ordered Sn0.5Ge0.5Te (#43), (100) facet, 19.4 Å thick layer; r2SCAN; calculated direct gap Eg,dir 0.366 eV
TiNa2O3 (#15), (001) facet, 10.0 Å thick layer; HSE12s; calculated direct gap Eg,dir 4.956 eV
BaCu2Se2 (P-3m1), (11-20) surface, 10.4 Å film; HSE06; calculated direct gap Eg,dir 1.813 eV; vs experimental value: bulk BaCu2Se2 (Pnma): band gap 1.63 eV (diffuse reflectance)
ThPo2Br2 (C2/m), (001) surface, 13.5 Å film; HSEsol (remark: doubtful: the gap is so narrow that the bands may be crossed or inverted); calculated direct gap Eg,dir 0.278 eV
GaCdSbSe (#160), (11-20) facet, 6.5 Å thick layer; HSE06; calculated direct gap Eg,dir 1.682 eV
AlBiO3 (#54), (001) facet, 19.6 Å thick layer; HISS+SOC; calculated direct gap Eg,dir 3.322 eV
HgTl2Br4 (#12), (110) facet, 8.4 Å thick layer; AM05; calculated direct gap Eg,dir 2.985 eV
Zn3Mg2S4Te (#160); HSE06; calculated direct gap Eg,dir 1.143 eV
VAgK2Se4 (#70); HISS; calculated direct gap Eg,dir 2.352 eV
ZnCd4Se2Te3 (#44), (010) facet, 6.6 Å thick layer; sX-LDA; calculated direct gap Eg,dir 1.752 eV
MoWS2Se2 (#26), 2D sheet, 2L; HSE12; calculated direct gap Eg,dir 2.167 eV; vs experimental value: MoWS2Se2 (alloy, P63/mmc): optical gap 1.74 eV (nanostructure, UV-Vis absorbance)
Ag2NaCl3 (#139), (001) facet, 16.4 Å thick layer; HISS; calculated direct gap Eg,dir 4.926 eV
MoMg3N4 (#12); r2SCAN; calculated direct gap Eg,dir 2.492 eV
Fr2PdH6 (Fm-3m), (110) surface, 6.4 Å film; HSE06; calculated direct gap Eg,dir 4.436 eV
MgBi2O6 (P42/mnm), (001) surface, 19.6 Å film; PBEsol+D3(BJ) (remark: doubtful: the gap is so narrow that the bands may be crossed or inverted); calculated direct gap Eg,dir 0.090 eV; vs experimental value: bulk MgBi2O6 (P42/mnm): band gap 1.8 eV (powder, optical band gap)
In3GaSe4 (Cm), sheet, 2 layers; HSE06+D3(BJ); calculated direct gap Eg,dir 1.902 eV
AgLa3O6 (#10), (110) facet, 9.5 Å thick layer; HSEsol; calculated direct gap Eg,dir 2.484 eV
K2CsAsO4 (#121), (100) facet, 12.7 Å thick layer; r2SCAN; calculated direct gap Eg,dir 3.733 eV
CdGePAs (Cc), (010) surface, 8.2 Å film; HSEsol; calculated direct gap Eg,dir 1.432 eV
K2FrAs (#225); HSE06; calculated direct gap Eg,dir 1.152 eV
ordered Mg0.5Zn0.5O (#115), (100) facet, 11.3 Å thick layer; HISS; calculated direct gap Eg,dir 4.402 eV; vs experimental value: Mg0.5Zn0.5O (alloy, P63mc): band gap 4.5 eV (film)
InSe3 (P1), sheet, 1 layer; PBEsol+D3(BJ); calculated direct gap Eg,dir 0.954 eV
Ta2SnO6 (C2/m), (010) surface, 3.8 Å film; HSE06; calculated direct gap Eg,dir 2.989 eV
GaInPSb (#8), (010) facet, 8.5 Å thick layer; HSE06; calculated direct gap Eg,dir 1.851 eV